When VTiLa2O6 (#225) is calculated with r2SCAN, the ρ is 6.472 g cm⁻³, the average nearest-neighbour interatomic distance is 2.113 Å, the unit-cell parameter a is 7.857 Å and the mean distance between the vanadium site and the 6 closest atoms is 1.988 Å.

We ran PBE on CsCl-type ruthenium monosilicide and found that its ρ is 8.472 g cm⁻³, its average nearest-neighbour interatomic distance is 2.543 Å, its unit-cell parameter a is 2.936 Å and its minimum Ru–neighbor distance d_min is 2.543 Å. As measured, it has a density of 8.5 g/cm³ (β, B2) and a = 2.9 Å (α, CsCl type).

We ran PBE on 2H-germanium and found that its ρ is 5.036 g cm⁻³, its average nearest-neighbour interatomic distance is 2.492 Å, its unit-cell parameter a is 4.063 Å, its unit cell dimension c is 6.701 Å and its minimum Ge–neighbor distance d_min is 2.492 Å. Experimentally, Ge (P63/mmc) has a = 3.986, c = 6.577 Å (nanostructure, synchrotron X-ray diffraction). Experimentally, Ge (diamond structure, Fd-3m) has a density of 5.4 g/cm³.

We ran PBE on ordered Hf1.5Zr1.5SiO8 (#5) and found that its ρ is 7.132 g cm⁻³, its average nearest-neighbour interatomic distance is 1.896 Å, its unit-cell parameter a is 11.48 Å, its unit cell dimension b is 4.973 Å, its unit cell dimension c is 9.995 Å and its lattice parameter β (conventional cell) is 113.9 °.

We ran PBEsol on Cr2VZr4N7 (#12) and found that its ρ is 6.888 g cm⁻³, its average nearest-neighbour interatomic distance is 2.134 Å, its unit-cell parameter a is 9.803 Å, its unit cell dimension b is 4.435 Å, its unit cell dimension c is 6.918 Å and its lattice parameter β (conventional cell) is 97.83 °.

When Sn2CuPd (#164) is calculated with PBEsol, the ρ is 8.898 g cm⁻³, the average nearest-neighbour interatomic distance is 2.662 Å, the unit-cell parameter a is 4.076 Å, the unit cell dimension c is 5.285 Å and the mean distance between the palladium site and the 8 closest atoms is 2.698 Å.

We ran PBEsol on ordered GaSb0.5P0.5As (#119) and found that its ρ is 4.938 g cm⁻³, its average nearest-neighbour interatomic distance is 2.473 Å, its unit-cell parameter a is 3.988 Å, its unit cell dimension c is 18.70 Å and its mean distance between the antimony site and the 4 closest atoms is 2.783 Å.

We ran PBE on ZnCd2CaO4 (#6) and found that its ρ is 5.137 g cm⁻³, its average nearest-neighbour interatomic distance is 2.112 Å, its unit-cell parameter a is 5.670 Å, its unit cell dimension b is 3.606 Å, its unit cell dimension c is 6.234 Å and its lattice parameter β (conventional cell) is 90.47 °.

When Fe2LaGe2 (#139) is calculated with PBEsol, the ρ is 7.904 g cm⁻³, the average nearest-neighbour interatomic distance is 2.496 Å, the unit-cell parameter a is 4.081 Å, the unit cell dimension c is 9.988 Å and the mean distance between the iron site and the 4 closest atoms is 2.318 Å. Measurements on it find a = 4.11, c = 10.581 Å (CeAl2Ga2 type).

We ran PBEsol on ordered In0.5Al0.5P0.75Sb0.25 (#38) (chemically ordered, Ima2) and found that its ρ is 4.163 g cm⁻³, its average nearest-neighbour interatomic distance is 2.464 Å, its unit-cell parameter a is 4.136 Å, its unit cell dimension b is 8.221 Å and its unit cell dimension c is 11.69 Å.

When Sn (P4/nmm) is calculated with PBEsol, the ρ is 7.156 g cm⁻³, the average nearest-neighbour interatomic distance is 3.061 Å, the unit-cell parameter a is 4.211 Å, the unit cell dimension c is 3.107 Å and the mean distance between the tin site and the 6 closest atoms is 3.076 Å. In the lab, Sn (β (white), I41/amd) shows a density of 7.31 g/cm³ (293 K).

We ran PBE+D3(BJ) on cubic AlBiO3 and found that its ρ is 8.830 g cm⁻³, its average nearest-neighbour interatomic distance is 2.039 Å, its unit-cell parameter a is 3.766 Å and its minimum Bi–neighbor distance d_min is 2.663 Å. When AlBiO3 (perovskite, R3c) is measured, the density is 8.201 g/cm³ (from unit-cell volume).